Computed values

DFT-LDA predicts that MgCdZn3S5 (space group R3m) has an atomic volume of 20.5 Å3/atom.
MACE-MPA-0 (machine-learned potential) predicts that ordered CdS₀.₂₅Se₀.₅Te₀.₂₅ (space group #160) ((101̄0)-plane biaxial strain: +1%) (remark: without LO-TO splitting) has a highest-frequency Γ mode without LO–TO splitting of 243 cm⁻¹.
DFT-LDA gives MoTa₅ (space group #65) a density of states within about 0.4 eV of the Fermi energy of 1.180 states/eV per atom.
r²SCAN-L gives CuInMg₂S₄ (space group #121) an electron effective mass m* of 0.23 m_e.
r2SCAN meta-GGA predicts that Al₂As₃Ga (space group #119) ((110)-plane biaxial strain: -1.2%) has a (110) out-of-plane strain of 1.094 %.
HSE06+SOC gives I₆VZr (space group #162) (under 8 GPa) (remark: not the ground state) a largest single-site spin moment (m_max) of 2.010 μB and a magnitude of the largest atomic orbital magnetic moment of 0.053 μB.
HSE06+D3(BJ) predicts that Br₂Ga (space group #12) has a computed band gap of 3.40 eV.
PET-MAD-S 1.6 (machine-learned potential) gives MgO₃Zn₂ (space group #139) (under 6 GPa) an atomic volume of 9.3 Å3/atom.
r2SCAN meta-GGA gives Sr2Ir2AlSi (space group P4mm) (-3% biaxial strain in the (001) plane) a lowest q = 0 optical phonon frequency ν_opt (minus sign if imaginary) of 97.63 cm⁻¹.
r2SCAN meta-GGA gives HLiTe (space group #11) (remark: doubtful: it relaxed to a cell whose proportions differ from the given one's by over 8%) a computed minimum vertical band gap of 2.391 eV.
GGA-PBEsol predicts that zinc-blende AlAs (space group #216) (under 3 GPa) has an atomic volume of 22.1 Å3/atom. Measurements on AlAs (F-43m) at ambient pressure find a volume of 22.67 Å³/atom (diffraction).
HSE06 hybrid DFT gives Ta3PtN (space group Pm-3m) a VRH Poisson's ratio of 0.377, a polycrystalline longitudinal elastic wave velocity vl of 4.732 km/s, a shear sound speed (polycrystalline) of 2.100 km/s and a Debye temperature derived from elastic moduli of 288.0 K.
r²SCAN+rVV10 gives 2H-Se₂V a D_calc of 5.606 g/cm³, a mean nearest-neighbour distance of 2.492 Å, a lattice parameter a of 3.333 Å, a c of 12.86 Å and a mean distance d_avg of the 3 nearest atoms from the Se site of 2.492 Å.
GGA-PBEsol predicts that AuSn (space group #139) has a heat of formation of -0.13 eV atom⁻¹. As measured, AuSn (nickel arsenide structure, P63/mmc) has a formation enthalpy of -31 kJ/mol.
GGA-PBEsol gives CrHf₂Pd (space group #225) an atomic volume of 16.6 Å3/atom.
PET-OMat-S (machine-learned potential) predicts that Mg2Cd3Te5 (space group I-4m2) (+2.4% uniaxial strain along [100]) has a strain energy Es of 2.359 meV/atom and an axial stress under uniaxial loading (tensile positive) of 0.884 GPa.
r2SCAN meta-GGA predicts that Al₃GaN₆Sc₂ (space group #156) (remark: without LO-TO splitting) has a highest-frequency Γ mode without LO–TO splitting of 784 cm⁻¹.
DFT-LDA gives ordered VSeBr₀.₂₅Cl₀.₇₅ (space group #8) (remark: doubtful: it includes the strain energy of another functional's geometry) an enthalpy of mixing ΔH_mix from the P21/m end members VSeBr and VSeCl of 36.66 meV/atom.
r2SCAN meta-GGA gives Y2SSe2 (space group Immm) a lowest q = 0 optical phonon frequency ν_opt (minus sign if imaginary) of 92.97 cm⁻¹, a mean κ_lat (T = 300 K) of 7.774 W/(m K) and a directionally averaged lattice thermal conductivity at 300 K without isotope scattering of 7.909 W/(m K).
GGA-PBEsol gives GeMgN₂ (space group #122) a lattice parameter a of 4.697 Å, a c of 8.536 Å, a D_calc of 4.406 g/cm³ and a mean nearest-neighbour distance of 1.926 Å. In the lab, GeMgN2 (Pna21) shows a density of 4.41 g/cm³ (X-ray density, X-ray powder diffraction).
MACE-MPA-0 (machine-learned potential) gives Ag2HgGeS2Te2 (space group C2) (-1.5% uniaxial strain along [010]) an atomic volume of 28.2 Å3/atom.
r2SCAN meta-GGA predicts that Zn4As2IBr (space group I-4) (-0.8% biaxial strain in the (100) plane) has a c of 11.80 Å, a D_calc of 4.939 g/cm³, a mean nearest-neighbour distance of 2.472 Å, a shortest bond length from I to its first coordination sphere of 2.834 Å, a longest I–X distance (X = first-shell neighbor) of 2.838 Å and a (100) out-of-plane strain of 0.965 %.
PBEsol0 gives ZnHfO3 (space group R-3) a G_VRH of 48.57 GPa, an E_VRH of 133.8 GPa, a C11 of 327.8 GPa, a C12 of 178.8 GPa, a C13 of 106.6 GPa and a C33 of 244.2 GPa.
GGA-PBEsol predicts that K2BrCl (space group Cmmm) (remark: without LO-TO splitting) has a highest-frequency Γ mode without LO–TO splitting of 158 cm⁻¹.
DFT-LDA gives AlMoNb₂ (space group #123) a density of states within about 0.2 eV of the Fermi energy of 0.780 states/eV per atom and an avg. Fermi velocity vF of 3.407 10⁵ m/s.
GGA-PBEsol predicts that AgF₆Pb (space group #2) (remark: doubtful) has an atomic volume of 17.1 Å3/atom.
SevenNet-l3i5 (machine-learned potential) predicts that Rb2SF4Br2 (space group I4/mmm) has a bulk modulus B of 13 GPa.
DFT-LDA predicts that Ge3C (space group C2/m) has a density of states within about 0.2 eV of the Fermi energy of 0.051 states/eV per atom, a G_VRH of 82.57 GPa, an E_VRH of 198.3 GPa, a VRH Poisson's ratio of 0.201, a calculated Vickers hardness (empirical relation) of 12.47 GPa and a polycrystalline longitudinal elastic wave velocity vl of 6.108 km/s.
Stillinger-Weber (force field) predicts that HgSe₆Zn₅ (space group #156) has a C44 of 22.00 GPa, a VRH Poisson's ratio of 0.317, a polycrystalline longitudinal elastic wave velocity vl of 4.045 km/s, a shear sound speed (polycrystalline) of 2.092 km/s and a Debye temperature derived from elastic moduli of 243.1 K.
rigid-ion Morse (force field) predicts that Li₂O (space group #225) (+4.5% strain along [001], no Poisson relaxation) (remark: without LO-TO splitting) has a highest-frequency Γ mode without LO–TO splitting of 498 cm⁻¹. As measured, unstrained Li2O (antifluorite, Fm-3m) has a highest zone-centre phonon of 520 cm⁻¹ (powder, Raman spectroscopy).
r²SCAN+D4 predicts that Cl₆CsLiTe (space group #149) has a heat of formation of -1.43 eV atom⁻¹.
GGA-PBEsol predicts that rock-salt OSr (space group #225) (uniaxially strained by +0.5% along [110]) (remark: without LO-TO splitting) has a highest-frequency Γ mode without LO–TO splitting of 207 cm⁻¹. Experimentally, unstrained OSr (Fm-3m) has a highest zone-centre phonon of 224.2 cm⁻¹ (TO mode).